DFT results

According to MACE-MPA-0 (machine-learned potential), orthorhombic CHfSiSn [Pmm2] has a lowest optical phonon frequency at Γ (imaginary shown as negative) of 50.91 cm-1. At the PET-OMAD-S+D3(BJ) (machine-learned potential) level, rhombohedral ordered In0.5Ga0.5As [R3m] (-4.5% (0001) biaxial strain) shows a strain energy of 42.04 meV per atom and a mean biaxial stress (tension positive) of -6.402 GPa. At the PBEsol level, trigonal BrNi2P [P3m1] (lattice parameters set to Ni2PCl values) shows a N(E) within ~0.2 eV of EF of 0.869 states/eV per atom, a mean carrier speed at the Fermi energy of 2.146 10⁵ m/s, a spin polarisation near the Fermi level of -18.48 % and a largest single-site spin moment (m_max) of 0.353 μ_B. According to AM05, monoclinic ordered TiSi0.875Ge0.125 [P2/m] (uniaxial [100] strain of +2.4%) has a computed Eg of 0.00 eV. According to SevenNet-l3i5 (machine-learned potential), tetragonal magnesium lutetium oxide MgLu2O4 [I4/mmm] has a mean atomic volume of 11.7 A^3/atom. According to PW91, trigonal ordered Mg0.5Zn0.5O [P3m1] (P3m1 ordering, 25% unlike pairs) has a computed Eg of 1.61 eV. Measurements on Mg0.5Zn0.5O (alloy, P63mc) find a band gap of 4.5 eV (film). At the LDA level, trigonal C5Ge3Si6Sn2 [P3m1] (remark: doubtful: it includes the strain energy of another functional's geometry) shows a formation energy from the elements of 0.28 eV atom⁻¹. At the PBE level, rhombohedral calcium scandium zirconium oxide CaSc2ZrO6 [R32] shows a D_calc of 4.168 g/cm^3, a mean nearest-neighbour (NN) spacing of 2.044 Å, an a-axis lattice constant of 5.622 Å, a c-axis length of 13.85 Å and an average nearest-neighbor distance at the 3-coordinate Zr site of 1.996 Å. At the PBEsol level, CdHgSe2 [P-4m2] shows an energy relative to the P3m1 phase of -2.09 meV per atom. According to PET-OMAD-S (machine-learned potential), trigonal tin silicide SnSi2 [P-3m1] has a K0 of 65 GPa. According to PBE, cubic calcium vanadium oxide CaVO3 [Pm-3m] (lattice parameters set to CaSnO3 values) has a mean nearest-neighbour (NN) spacing of 2.202 Å and an average nearest-neighbor distance at the 6-coordinate V site of 2.033 Å. At the PBEsol level, rhombohedral Bi [R-3m] (+3% [1-100] uniaxial strain, lateral dimensions fixed) shows a computed Eg of 0.00 eV. In the lab, unstrained Bi (R-3m) shows a smallest direct gap of 0.01 eV (0 K, L-point gap of a semimetal, indirect band overlap). According to r²SCAN, monoclinic GeO7SiY2 [Cm] (uniaxial [010] strain of -1%) has a mean atomic volume of 13.5 A^3/atom. At the PBE level, CuIn [R-3m] shows a D_calc of 7.955 g/cm^3, a mean nearest-neighbour (NN) spacing of 2.796 Å, an a-axis lattice constant of 3.202 Å, a c-axis length of 12.58 Å and a minimum pair distance r_min around Cu sites of 2.796 Å. According to PBEsol, hcp Hf [P6_3/mmc] has a N(E) within ~0.2 eV of EF of 0.794 states/eV per atom. At the LDA level, hexagonal SbSe4V [P-6m2] (+2% (11-20) biaxial strain) shows a N(E) within ~0.2 eV of EF of 0.435 states/eV per atom, a spin polarisation near the Fermi level of -24.17 % and a largest single-site spin moment (m_max) of 1.175 μ_B. At the RPBE level, CsCl-type AlRh (remark: without LO-TO splitting) shows a highest Γ-point phonon frequency of 270 cm-1. At the LDA level, cubic zirconium vanadium carbide Zr3VC4 [Pm-3m] (+1% (110) biaxial strain) shows a N(E) within ~0.2 eV of EF of 0.341 states/eV per atom, a strain energy of 4.058 meV per atom and a mean biaxial stress (tension positive) of 5.460 GPa. At the rigid-ion Morse (force field) level, Sr2MgGe2O7 [P-421m] (+1% uniaxial strain along [001]) shows a strain energy of 0.334 meV per atom and an axial stress under uniaxial loading (tensile positive) of 0.680 GPa. According to PBE, hexagonal silver zinc silicide AgZnSi [P-6m2] (lattice parameters set to CdZnSi values) has a N(E) within ~0.2 eV of EF of 0.366 states/eV per atom. According to PBEsol, tetragonal tantalum vanadium oxide TaVO4 [P-42_1m] has a N(E) within ~0.4 eV of EF of 0.340 states/eV per atom, a spin polarisation near the Fermi level of 92.81 % and a largest single-site spin moment (m_max) of 1.726 μ_B. According to PBE, rhombohedral Mg7SeTe6 [R-3m] (+1.2% (0001) biaxial strain) has a CBM effective mass of 0.22 mₑ. At the PBE level, monoclinic C2N2S2Sr [C2/c] (uniaxial [010] strain of -2.4%) shows a mean atomic volume of 19.9 A^3/atom. Experiment gives unstrained C2N2S2Sr (C2/c) a volume of 19.12 Å³/atom (diffraction). According to PBEsol, orthorhombic Mn2Fe3 intermetallic [Fmmm] (uniaxial [010] strain of +2.4%) has a N(E) within ~0.2 eV of EF of 1.321 states/eV per atom, a spin polarisation near the Fermi level of 48.82 %, a largest single-site spin moment (m_max) of 2.244 μ_B, a strain energy of 5.369 meV per atom and an axial stress under uniaxial loading (tensile positive) of 6.714 GPa. At the LDA level, rhombohedral AlGaNSb [R3m] shows a mean atomic volume of 17.6 A^3/atom. At the PBE level, T′-Pr2CuO4 [I4/mmm] (at 2.5 GPa) shows a magnetization M of 0.50 μB/atom. According to PBEsol, calcite CaCO3 [R-3c] (+0.8% biaxial strain in the (0001) plane) has a mean atomic volume of 12.3 A^3/atom. In the lab, unstrained CaCO3 (R-3c) shows a volume of 12.25 Å³/atom (297 K, diffraction). According to MACE-MPA-0+D3(BJ) (machine-learned potential), orthorhombic barium zirconium tin oxide Ba3ZrSn2O9 [Cmmm] has a lowest optical phonon frequency at Γ (imaginary shown as negative) of 77.82 cm-1. At the GW (G0W0@PBE) level, orthorhombic silver copper oxide AgCuO [Cmme] (pressurized to 2.5 GPa) (remark: doubtful: the gap is so narrow that the bands may be crossed or inverted) shows a computed lowest direct band-gap energy E_dir of 0.142 eV. According to PBE, trigonal copper indium aluminum oxide Cu2InAlO4 [P-3m1] (uniaxial [1-100] strain of +1.2%) (remark: without LO-TO splitting) has a highest Γ-point phonon frequency of 717 cm-1. At the PBEsol level, cubic Nb3Sn intermetallic [Pm-3m] (-1.5% biaxial strain parallel to (111), zero out-of-plane strain) shows a N(E) within ~0.2 eV of EF of 0.992 states/eV per atom. According to PBE, cubic cesium sodium aluminum fluoride Cs2NaAlF6 [Fm-3m] has a CBM effective mass of 0.47 mₑ.